Calculated properties

| Compound | Symmetry | Case | Theory | Remark | Result | experimental value |
|---|---|---|---|---|---|---|
| La₂Pd₂In | P4/mbm, tetragonal | - | r2SCAN with the coupling to phonons | - | γ (r2SCAN) 13.29 mJ/(mol K²) | - |
| K₂MnTe₂ | Ibam, orthorhombic | - | r²SCAN | - | total magnetic moment per atom 0.00 μ_B/atom | - |
| Zr4RuPd | P4/mcc | - | r²SCAN | - | mass density 7.83 g/cc; formation energy with respect to competing phases 64 meV per atom; atomisation energy per atom 5.95 eV atom⁻¹; D(EF) 0.91 per eV per atom | - |
| Hg₃P₈ | P3̄m1, trigonal | - | r2SCAN+D4 | - | total magnetic moment per atom 0.00 μ_B/atom | - |
| ScZr₂N₃ | I4/mmm, tetragonal | - | anisotropic Eliashberg theory in r2SCAN | - | anisotropic Eliashberg Tc (r2SCAN) 4.9 K | - |
| La₂InTe | Cmcm, orthorhombic | - | Boltzmann equation in r2SCAN | - | ratio of coherence conductivity κc to total lattice thermal conductivity κL at 300 K (BTE with the r2SCAN functional) 2.25 %; average frequency-normalised phonon broadening at 300 K at the r2SCAN level 0.9 % | - |
| AgCuHgSiTe₄(110) slab | I4̄, tetragonal | - | r²SCAN | - | surface energy γ 0.36 J/m2 | - |
| Ca₂VO₃ | C2/m, monoclinic | temperature: 300, mass of: V, mass: 10.0 | Boltzmann equation in r2SCAN+U, with V's mass set to 10 | - | mean relative phonon linewidth at 300 K (BTE, r2SCAN+U, one element's mass changed) 0.79 %; ratio of four-phonon to total scattering for heat-transporting modes at T = 300 K in an r2SCAN+U BTE calculation with the mass of one atomic species altered 4.5 %; mean free path above which phonons carry half of the heat at 300 K (Boltzmann transport equation, r²SCAN+U, altered mass for one element) 74.3 nm | - |
| Ca₃FeGe₂O₈ | Pmc2₁, orthorhombic | - | r2SCAN+U | the magnetic order is undecided | maximum local magnetic moment 3.48 μ_B; saturation magnetization 0.25 T; energy by which FM order is favored over the best competing order -1 meV per magnetic atom | - |
| YIn₂Sn | P4/mmm, tetragonal | gap: HSE06, wavelength: 193, period: 100, width: 30, height: 150 | Meep, on PBEsol | - | WGP ER (λ = 193 nm) 7.4 dB; TM transmittance of the wire-grid polarizer at 193 nm 28 % | - |
| Ti₂PtN | Cmcm, orthorhombic | - | r²SCAN | - | mass density 10.02 g/cc; formation energy with respect to competing phases 22 meV per atom; atomisation energy per atom 6.41 eV atom⁻¹; D(EF) 0.46 per eV per atom | - |
| Ag2GeS3 | Cc | - | HSE | - | computed band gap 2.04 eV | Ag2GeS3 (Cmc21): band gap 2.04 eV (powder, UV-vis diffuse reflectance) |
| zinc tin antimonide (ZnSnSb₂) | I4̄2d, tetragonal | - | Meep, on r2SCAN+rVV10 with the gap of HSE06 | - | dense-line contrast of the mask 92.2 %; best focus (BF) difference between two pitches on the photomask 13.7 nm | - |
| Nd₃Ga₅SiO₁₄ | P3, trigonal | - | r²SCAN | - | atomic volume 12.4 Å^3/atom | - |
| TaMn₂B₄ | Immm, orthorhombic | - | r²SCAN | - | atomic volume 8.8 Å^3/atom | - |
| alpha-pentatantalum trisilicide | I4/mcm, tetragonal | - | r²SCAN | - | formation energy -0.66 eV atom⁻¹ | formation enthalpy -334.7 kJ/mol (tetragonal, 298 K) |
| beryllium nitride (Be₃N₂) | Ia3̄, cubic | - | the Bethe-Salpeter equation (on r2SCAN's bands) | - | lowest singlet exciton binding energy from the Bethe–Salpeter equation 0.222 eV; ΔEST 5.8 meV; energy of the first non-dark singlet exciton relative to the lowest singlet 222 meV | - |
| MoMn₃B₄ | Pm, monoclinic | - | r²SCAN | - | modulus of rigidity (G) 183 GPa; Young's modulus E 439 GPa | - |
| HfZrSb | P4/nmm | (112) surface | r²SCAN | - | electron work function 3.81 eV | - |
| FeB-type zirconium monogermanide | - | - | r²SCAN | - | total magnetic moment per atom 0.00 μ_B/atom | - |
| Fe₇O₄(PO₄)₄ | P1̄, triclinic | u: 5.5, double counting: following, bands: pbesol, kelvin: 600, wavelength: 633 | PBEsol+DMFT at 600 K with U = 5.5 eV and no U on the anions, paramagnetic, at long wavelengths | with a gap that is probably too wide | n(ω→0) from DMFT 1.83 | - |
| V₂F₇ | C2/c, monoclinic | - | r2SCAN+U | - | formation energy -3.07 eV atom⁻¹ | - |
| La₄P₂Br₃ | P3̄m1, trigonal | - | r²SCAN | - | intrinsic London penetration depth from r²SCAN, with any correction for spin-orbit coupling 94 nm; clean-limit coherence length (r2SCAN, with any SOC correction) 2088 nm; λ × mean-squared phonon energy from r2SCAN (SOC correction included, if any) 98 meV²; logarithmic average phonon frequency ω_log in r2SCAN, including any spin-orbit correction 12.3 meV | - |
| spinel magnesium orthosilicate | - | - | r2SCAN+U | - | modulus of rigidity (G) 129 GPa; Young's modulus E 316 GPa | shear modulus 119 GPa (single crystal, Brillouin scattering); Mg2SiO4 (forsterite, Pnma): Young's modulus 201.39 GPa |